Computed values

formula; symmetry; case; method; remark; result; experiment
KRbBrI; P4/mmm, tetragonal; -; PBE; -; formation energy per atom -1.70 eV/atom; -
SnSi3C4; R3m, rhombohedral; -; SevenNet-0 (machine-learned potential); without LO-TO splitting; highest Γ-point phonon frequency 866 cm⁻¹; -
ZnMgSiO4; I2_12_12_1, orthorhombic; +0.5% [010] uniaxial strain; PBEsol; -; "cell length a 6.508 Å; lattice parameter b 6.865 Å; lattice parameter c 7.116 Å; calculated density 3.798 g cm⁻³; average nearest-neighbor distance 1.739 Å; shortest Si nearest-neighbour distance 1.644 Å"; -
Cd2HgS2Se; P3m1, trigonal; -; r²SCAN; -; average electron effective mass 0.07 m0; -
MgSn2CdO4; Pmm2, orthorhombic; at 6 GPa; LDA; -; volume per atom 14.0 Å³/atom; -
Ba2NiOsO6; P-3m1; -; r²SCAN; -; maximum spin magnetic moment on a single atom 1.740 μB; ordered moment 1.47 μB (for Ni, 5 K, neutron powder diffraction)
3C-silicon carbide; F-43m, cubic; uniaxial strain ∥ [110]: +1.5%, transverse dimensions constant; PBEsol; -; calculated smallest direct gap 4.309 eV; unstrained SiC (3C, F-43m): smallest direct gap 6.0 eV (298 K)
titanium orthosilicate; F-43m, cubic; -; TASK; -; average electron effective mass 4.55 m0; -
AlGaIn2S6; Cm, monoclinic; -; PBEsol; -; volume per atom 20.7 Å³/atom; -
AlTlPAs; P3m1, trigonal; -; PET-OMAD-S (machine-learned potential); -; minimum optical phonon frequency ω_min at the Γ point (imaginary modes negative) 42.91 cm⁻¹; -
RhFe3N; Pm-3m, cubic; -; LDA; doubtful; net spin moment 1.34 μB per atom; net moment 1.66 μB/atom (from the saturation magnetisation)
NbW3S4Te4; Pm, monoclinic; -; PBE+D3(BJ); -; formation energy per atom -0.50 eV/atom; -